Calculations on β-Zn2V2O7 ((001) biaxial strain, ε∥ = -4.5%, ε⊥ = 0) with v2-sregTM yield a calculated VBM–CBM gap of 2.29 eV. With rMS-RPBEl, we obtain for C17H10FN3O2 in #2 a calculated VBM–CBM gap of 2.35 eV. With HISS, we obtain for V3Co intermetallic in #223 ((110)-plane biaxial strain: +2%) a calculated VBM–CBM gap of 0.00 eV. With HSE06, we obtain for Ir5Ni7 intermetallic in #156 a calculated VBM–CBM gap of 0.00 eV. With HSE06, we obtain for BiAlO3 in R-3c a calculated VBM–CBM gap of 3.61 eV. With PBEsol, we obtain for In3PAs2 in #6 (44% unlike-species pairs, Pm ordering) a calculated VBM–CBM gap of 0.00 eV. When In3PAs2 (alloy, F-43m) is measured, the band gap is 0.7 eV (0 K, transmission edge and photoluminescence). With SOGGA, we obtain for strontium magnesium iodide (Sr2MgI6) in #12 a calculated VBM–CBM gap of 3.13 eV. With GAM, we obtain for Pb2SeTe in #123 a calculated VBM–CBM gap of 0.53 eV. Experimentally, PbSe0.5Te0.5 (alloy, Fm-3m) has a band gap of 0.3 eV (300 K, optical gap). Calculations on La6AgAuO12 in C2/m with HSE06 yield a calculated VBM–CBM gap of 2.65 eV. Calculations on Pt2Cu2Zn intermetallic in #166 with HSE06 yield a calculated VBM–CBM gap of 0.00 eV. Calculations on InAl3Sb3As in #156 ((11-20)-plane biaxial strain: +1%) with r2SCAN (remark: doubtful: the gap is so narrow that the bands may be crossed or inverted) yield a calculated VBM–CBM gap of 0.04 eV. Calculations on Sr2UCoO6 in Fm-3m with HSE06 (remark: doubtful) yield a calculated VBM–CBM gap of 0.00 eV. With DD-PBE0, we obtain for calcium hafnium titanium oxide (Ca3HfTiO7) in #107 (pressure: 4 GPa) a calculated VBM–CBM gap of 3.63 eV. With N12, we obtain for lead tin sulfide (Pb3SnS4) in #15 a calculated VBM–CBM gap of 0.35 eV. Calculations on L12 Mn3Ge in Pm-3m (+1.6% biaxial strain in the (111) plane) with LDA yield a calculated VBM–CBM gap of 0.00 eV. In experiments on unstrained Mn3Ge (phase not stated), the band gap is 0 eV (a metal, no gap). With r2SCAN, we obtain for Cr5Rh in P4/mmm (remark: doubtful) a calculated VBM–CBM gap of 0.00 eV. Calculations on Ca8Zn6CdIn in Cmmm with vdW-DF2 yield a calculated VBM–CBM gap of 0.00 eV. Calculations on magnesium zinc oxide (MgZn2O3) in #156 with HSE06 yield a calculated VBM–CBM gap of 2.81 eV. Measurements on MgZn2O3 (alloy, P63mc) find a band gap of 3.99 eV (film, optical transmission). Calculations on C2H18CdN2O12S2 in #2 with vdW-DF3-opt1 yield a calculated VBM–CBM gap of 4.53 eV. Calculations on C14H24CoN2O15P4 in C2/c with SCAN0 (remark: doubtful: the run may have ended in a false, metastable or unconverged electronic or spin state) yield a calculated VBM–CBM gap of 4.36 eV. With HSE06, we obtain for gadolinium tungsten oxide (GdWO4) in #65 (remark: doubtful) a calculated VBM–CBM gap of 1.55 eV. Calculations on magnesium yttrium telluride (MgY2Te4) in #166 with HSE06+D3(BJ) yield a calculated VBM–CBM gap of 1.79 eV. With HSE06, we obtain for BeHgSi2As4 in I-4 a calculated VBM–CBM gap of 1.71 eV. Calculations on Pb4Zn2Se5Te in P3m1 with BEEF-vdW yield a calculated VBM–CBM gap of 0.69 eV. Calculations on silver zinc gallium selenide (AgZnGaSe3) in #8 with HSEsol yield a calculated VBM–CBM gap of 0.95 eV. Calculations on PdTeBr in #12 with HSE06 yield a calculated VBM–CBM gap of 0.91 eV. With PBEsol, we obtain for Pt3NiZn intermetallic in #63 (FM spin arrangement) a calculated VBM–CBM gap of 0.00 eV. Calculations on Co2NiAl in P4/mmm with HSE06 (remark: doubtful: it relaxed to a cell whose proportions differ from the given one's by over 8%) yield a calculated VBM–CBM gap of 0.00 eV. Calculations on Al6Si5 in R-3c with TPSSh yield a calculated VBM–CBM gap of 1.04 eV. Calculations on SrRu2Pb2 in I4/mmm (on the lattice of SrRu2Ge2) with HSE06 yield a calculated VBM–CBM gap of 0.00 eV. With GW (G0W0@HSE06), we obtain for Cd3Hg2Se4Te in #44 a calculated VBM–CBM gap of 0.70 eV. Calculations on HfPt2Se5Te in P3m1 (on the lattice of VPt2Se5Te) with r2SCAN+SOC yield a calculated VBM–CBM gap of 0.00 eV.